Calculated properties

According to PBEsol+D3(BJ), ZnMgCl4 (Cmmm) has a formation energy of -1.58 eV per atom. According to PBEsol, Al4YScN6 (Cm) has a mean distance from the Y site to its 4 nearest neighbours of 2.276 Å. According to mBJ, FeY2NaO6 (R-3) (-1.5% uniaxial deformation along [0001]) has a hole mass (harmonic mean over directions) of 1.124 m_e and a largest spin moment on one atom of 2.469 μB. According to PBEsol, wurtzite ZnSe (P63mc) has a lowest optical phonon at the zone centre (negative if imaginary) of 54.54 cm⁻¹. At the PBE+D3(BJ) level, SbVTe4 (Pmn21) (-3% biaxial strain in the (001) plane, other dimensions held) shows a density of states within about 0.4 eV of the Fermi level of 0.670 states/eV per atom. At the PET-OMat-S (machine-learned potential) level, FeCdC2O6 (R-3) shows a lowest optical phonon at the zone centre (negative if imaginary) of 121.6 cm⁻¹. At the HSE06@PBE level, Li2TaNbO6 (I4mm) (+0.75% biaxial strain in the (001) plane) shows a theoretical smallest direct gap of 3.874 eV. At the PBEsol level, PbFCl-type BaFI shows a volume of 27.7 Å³ per atom. In experiments on it, the volume is 28.74 Å³/atom (diffraction). At the PBEsol level, Sn3SSeTe (I4mm) (-2% biaxial strain in the (100) plane) shows an energy relative to the unstrained cell of 4.506 meV/atom and a mean in-plane stress, positive in tension of -1.271 GPa. According to PET-OMAD-S (machine-learned potential), TiSnS4 (Imma) has a bulk modulus of 42 GPa. According to PBEsol, Fe2NiSi (F-43m) (at 20 GPa) has a lattice constant a of 5.424 Å, a density of 8.260 g/cm³, a mean distance to the nearest neighbour of 2.349 Å, a shortest distance from Fe to its first shell of neighbours of 2.349 Å, a longest distance from Fe to its first shell of neighbours of 2.349 Å and a change in volume of -7.378 %. In experiments on Fe2NiSi (inverse Heusler, Hg2CuTi type, F-43m) at ambient pressure, a = 5.671 Å (XRD refinement). According to HSE06@PBE, ZnBa2B6O12 (R-3) has a theoretical smallest direct gap of 6.950 eV. At the MACE-MPA-0 (machine-learned potential) level, PbGe3 (Cm) shows a shear modulus (Hill average) of 16.24 GPa, a Young's modulus (Hill average) of 43.86 GPa, a Poisson's ratio (Hill average) of 0.350, a longitudinal speed of sound in a polycrystal of 3.312 km/s, a transverse speed of sound in a polycrystal of 1.590 km/s and an elastic Debye temperature of 176.4 K. At the PBE level, rock-salt AgCl (Fm-3m) shows a mean electronic relative permittivity of 5.277, a long-wavelength refractive index (mean over directions) of 2.297 and a birefringence (extraordinary less ordinary index) of 0.000. In experiments on AgCl (Fm-3m), the electronic permittivity is 4.04 (NaCl type) and the refractive index is 2.07 (face centered cubic, at 600 nm). According to HSE06, Ti2ZrSr3O9 (P-3m1) (applied [11-20]–[0001] shear of +0.75%) has a theoretical smallest direct gap of 3.979 eV. At the LDA level, Sn2Au2CoIn (Immm) (remark: doubtful: it includes the strain energy of another functional's geometry) shows a formation energy of -0.02 eV per atom.